PtNi [R-3m, #166], (11-20) in-plane biaxial strain of +1% | PBEsol (remark: without LO-TO splitting) | maximum zone-center phonon frequency (no LO-TO splitting) 249 1/cm
Mg2Si2P2SbAs [P1] | r2SCAN+D4 (remark: doubtful) | one-third of the trace of the high-frequency dielectric tensor 9.007 | directionally averaged long-wavelength refractive index 3.001
KLaSn2O6 [Imm2] | evGW0@r2SCAN | theoretical smallest direct gap 3.992 eV
ZrRuAl2 [F-43m, #216] | SCAN | enthalpy of formation -0.63 eV per atom
WAlO4 [Cmmm, #65], (010) in-plane biaxial strain of +1.2% | MACE-MPA-0 (machine-learned potential) (remark: doubtful: it relaxed to a cell whose proportions differ from the given one's by over 8%) | elastic strain energy 3.653 meV atom⁻¹ | mean in-plane normal stress in the tension-positive convention 4.519 GPa
ordered InP0.5As0.25Sb0.25 [I-42m, #121] | revM11 | theoretical band gap 4.40 eV
CrSe [P63/mmc] | AM05+SOC (remark: not the ground state) | electronic density of states near the Fermi level (within about 0.2 eV) 0.769 states/eV per atom | maximum spin magnetic moment on a single atom 3.191 μ_B | maximum absolute site-resolved orbital moment m_orb 0.005 μ_B; vs observed: ordered moment = 2.9 μB (powder, for Cr, in the basal plane, neutron diffraction)
LaPt2Sn [R-3m, #166] | HSE06 (remark: doubtful: it includes the strain energy of another functional's geometry) | enthalpy of formation -1.06 eV per atom
Ga2AlN2P [P3m1] | r²SCAN (remark: doubtful) | ρ(300 K) 36.6 micro-ohm cm
BaMgIn3 [I-4m2, #119], (001) in-plane biaxial strain of -0.5% | HSE06 | volume 29.4 Å^3/atom
CsRbSe [F-43m] | LDA | theoretical band gap 1.67 eV
cubic cadmium selenide [F-43m, #216], (110) in-plane biaxial strain of -3% | mBJ | theoretical band gap 1.81 eV; vs observed: unstrained CdSe (sphalerite, F-43m): band gap = 1.7 eV (300 K, direct)
CaSnTe2 [R-3m, #166] | HSE06 | theoretical smallest direct gap 1.540 eV
GaAl2As3 [P3m1], +1.6% biaxial strain in the (11-20) plane | PBEsol+D3 | volume 23.3 Å^3/atom
hexagonal FeGe [P6/mmm], -2.4% uniaxial strain along [1-100] | r2SCAN+rVV10 | magnetic moment per atom 1.07 μB/atom; vs observed: unstrained FeGe (B20, P213): saturation moment per atom = 0.5 μB (bulk, field-saturated helimagnet)
LaPd2Si [R-3m, #166] | PET-OMAD-S (machine-learned potential) | volume 19.7 Å^3/atom